Computed values

| Compound | Space group | Case | expt. | Theory | Calculated E_gap [eV] |
|---|---|---|---|---|---|
| Sn5S3Se6Te | P3m1 | - | - | N12 | 0.00 |
| Ga2LaAg3O6 | C2/m | -1% uniaxial strain along [100] | - | r2SCANh+SOC | 2.14 |
| B2Br3I3 | Pm | at 2 GPa | - | BLYP+D3(BJ) | 2.34 |
| ZnMgSe2 | P3m1 | - | - | vdW-DF-C09 | 1.79 |
| Ag2O3 | Fdd2 | +1.12% shear strain between [010] and [001] | - | HSE06 hybrid DFT | 1.90 |
| ZnFe2RuC | P4/mmm | +2.4% uniaxial strain along [001] | - | PBEsol+DMFT | 0.00 |
| C10H8N2S | P-1 | at 4.5 GPa | - | HSE06+D3(BJ) | 3.70 |
| W3N | P6_322 | at 3 GPa | - | r2SCAN meta-GGA | 0.00 |
| Lu6O3N2 | C2/m | +0.75% biaxial strain in the (100) plane | - | HSE06 hybrid DFT | 0.00 |
| MgHf2Pt4Zn | R-3m | +2.4% uniaxial strain along [0001], other dimensions held | - | GGA-PBEsol | 0.00 |
| CrHfN | P4/nmm | - | - | r2SCAN+rVV10 | 0.00 |
| ReMoTiSe6 | Cm | -3.6% biaxial strain in the (010) plane | - | SCAN | 0.00 |
| Ni6FeHf | P4/mmm | - | - | GGA-PBEsol | 0.00 |
| SrLaRu2Si2 | P4mm | - | - | HSE06 hybrid DFT | 0.00 |
| SnAg4Mn | R3m | - | - | r2SCAN meta-GGA | 0.00 |
| SnGe3S4 | Pmmm | at 1.5 GPa | Ge0.75Sn0.25S (Pnma): band gap 1.4 eV (nanostructure, diffuse reflectance) | GGA-PBEsol | 0.00 |
| V2Co3NiSi6 | R3m | - | - | vdW-DF-C09 | 0.00 |
| Ca2H3Br | P-3m1 | -0.8% uniaxial strain along [0001] | - | DSH | 3.27 |
| scheelite-type BaMoO4 | I41/a | +1.5% biaxial strain in the (001) plane | BaMoO4 (I41/a): optical gap 4.43 eV (at an unstated temperature, by optical absorption, on a single crystal) | rSCAN | 4.55 |
| C4H10Cl2N10Zn | C2/c | +3.6% biaxial strain in the (001) plane | - | HSE06+D3 | 5.71 |
| C5FeO5 | C2/c | at 4.5 GPa | - | revTPSS | 3.54 |
| W2N3 | P63/mmc | +2.4% uniaxial strain along [0001] | - | HSE06+D3(BJ) | 0.00 |
| Sn4ZnCo2 | R-3m | - | - | GGA-PBEsol | 0.00 |
| Al2Ir3Nb | P4/mmm | - | - | GGA-PBEsol | 0.00 |